Computed values

| Crystal | Space group | System | Method | Average volume per atom [Å^3/atom] | observed |
|---|---|---|---|---|---|
| Ti3Pt2NiSi3 | P3m1 | - | SCAN | 15.7 | - |
| F | R-3m | at 4 gigapascals | DFT (LDA) | 9.9 | - |
| Pd5AgSe | P4/mmm | - | HISS | 16.1 | - |
| Nb2Pt2S7Te | Pm | - | HSE06+D3(BJ) | 19.4 | - |
| HfTi4N5 | I4/mmm | +0.75% uniaxial strain along [110] | DFT-r2SCAN | 10.0 | - |
| CoSn2 | I4/mcm | -0.8% biaxial strain in the (100) plane | SevenNet-l3i5 (machine-learned potential) | 18.5 | unstrained CoSn2 (I4/mcm): volume = 18.42 Å³/atom (diffraction) |
| Pt5CuAl4 | P4/mmm | - | BEEF-vdW | 14.7 | - |
| Ti3Co4Ag | P3m1 | - | PET-OMat-S (machine-learned potential) | 14.0 | - |